| Compound | Symmetry | Case | Method | Remark | Result | experiment |
|---|---|---|---|---|---|---|
| half-Heusler ScPtSb | - | - | r2SCANh | - | computed band gap 1.13 eV | - |
| yttrium titanium oxide (Y2TiO5) | No. 63 | - | PBE | - | ΔH_f -3.39 eV/atom | - |
| In2GaNAs2 | P3m1 | - | PET-MAD-S 1.6 (machine-learned potential) | - | ΔH_f -0.08 eV/atom | - |
| ω-Ti | - | - | PBEsol | - | volume 16.4 Å3/atom | Ti (P63/mmc): volume 17.66 Å³/atom (diffraction) |
| molybdenum sulfide (MoS2) | - | 2D sheet | PBEsol | doubtful | harmonic mean of the directional hole effective masses 3.079 mₑ | - |
| ErMn9Cd2 | P4/mbm | - | PBE | - | ΔH_f 0.16 eV/atom | - |
| FePtNi2 intermetallic | No. 166 | +1% uniaxial strain along [0001] | PBE | - | density of states within about 0.2 eV of the Fermi energy 1.022 states/eV per atom; mean Fermi velocity ⟨v_F⟩ 3.367 10⁵ m/s; spin polarization around the Fermi energy -63.49 %; max. atomic spin moment m_s 2.712 μ_B | - |
| ordered Sc0.5Ga0.5N | No. 166 | on the lattice of ScInN2 | PBE | - | average nearest-neighbor distance ⟨d_NN⟩ 2.298 Å; ⟨d_NN⟩ (Ga site, 6-fold coordination) 2.288 Å | - |
| sodium bismuth oxide (NaBiO2) | No. 166 | - | SevenNet-0 (machine-learned potential) | without LO-TO splitting | highest Γ-point phonon frequency 392 cm^-1 | - |
| magnesium oxide (MgO) | No. 225 | -1.5% uniaxial strain along [111] | PBE | - | harmonic mean of the directional hole effective masses 0.854 mₑ; strain energy per atom 2.276 meV atom⁻¹; uniaxial stress σ (positive in tension) -4.858 GPa | - |
| vanadium molybdenum tantalum carbide (VMo2TaC4) | No. 160 | -1.5% biaxial strain in the (10-10) plane | PET-OMAD-S (machine-learned potential) | - | volume 9.9 Å3/atom | - |
| SnCdSeTe | P4mm | - | PBE | doubtful | density of states within about 0.2 eV of the Fermi energy 0.208 states/eV per atom; mean Fermi velocity ⟨v_F⟩ 5.536 10⁵ m/s | - |
| half-Heusler HfPtGe | - | - | PET-MAD-S 1.6 (machine-learned potential) | - | Hill-averaged shear modulus G_H 54.91 GPa; Young's modulus (Voigt–Reuss–Hill average) 147.3 GPa; C11 203.8 GPa; C12 130.8 GPa; C44 72.15 GPa; Voigt-Reuss-Hill Poisson ratio ν_VRH 0.342 | - |
| HfSiC2 | No. 160 | - | PBE | - | volume 13.4 Å3/atom | - |
| VSiC2 | No. 156 | +1.6% biaxial strain in the (0001) plane, other dimensions held | PBEsol | - | density of states within about 0.2 eV of the Fermi energy 0.416 states/eV per atom; mean in-plane stress σ_∥ (positive = tensile) 7.612 GPa | - |
| ordered CdS0.5Se0.5 | No. 115 | - | Stillinger-Weber (force field) | without LO-TO splitting | highest Γ-point phonon frequency 368 cm^-1 | - |
| FeCo3 | Pm-3m | - | MACE-MPA-0 (machine-learned potential) | - | ΔH_f 0.03 eV/atom | - |
| mercury zinc telluride (Hg2ZnTe3) | No. 5 | +0.5% uniaxial strain along [001] | PBEsol | - | longest center-to-vertex distance in the Hg coordination polyhedron 2.738 Å; average transverse strain -0.183 % | - |
| ordered Si0.75Ge0.25O2 | No. 5 | - | PBEsol | - | volume 14.8 Å3/atom | - |
| ZnPbSe2 | P4mm | on the lattice of ZnPbS2 | WC | - | computed band gap 0.00 eV | - |
| titanium platinum nickel silicide (Ti2PtNiSi2) | No. 11 | +1.12% shear strain between [100] and [010] | AM05 | doubtful: the average over energy may be far from the value at the Fermi level itself, and can even change the other way | density of states within about 0.4 eV of the Fermi energy 0.509 states/eV per atom | - |
| TiIr2Al | P4/mmm | - | r2SCAN | - | density of states within about 0.2 eV of the Fermi energy 0.350 states/eV per atom; mean Fermi velocity ⟨v_F⟩ 5.486 10⁵ m/s; Hill-averaged shear modulus G_H 120.0 GPa; Young's modulus (Voigt–Reuss–Hill average) 309.8 GPa; C11 384.3 GPa; C12 192.8 GPa | - |
| Cd4Zn2S3Se3 | No. 156 | - | PET-OMat-S (machine-learned potential) | - | ΔH_f -0.65 eV/atom | - |
| ZnAl2 intermetallic | No. 164 | -3% biaxial strain in the (0001) plane | PBE | doubtful: the k-mesh, or the interpolation on it, may be too coarse; without LO-TO splitting | highest Γ-point phonon frequency 258 cm^-1 | - |